Experiment gives WSe2 (P63/mmc) at ambient pressure a volume of 20.15 Å³/atom (diffraction). PET-OMAD-S+D3(BJ) (machine-learned potential) predicts that WSe2 in P-6m2 (at 8 GPa) has a volume per atom of 19 Å3/atom.

DFT-r2SCAN gives Au$_{3}$PSe$_{4}$ in Pmn2$_{1}$ (remark: doubtful) a directional harmonic mean hole mass ⟨1/m$_{h}$*⟩⁻¹ of 0.644 mₑ.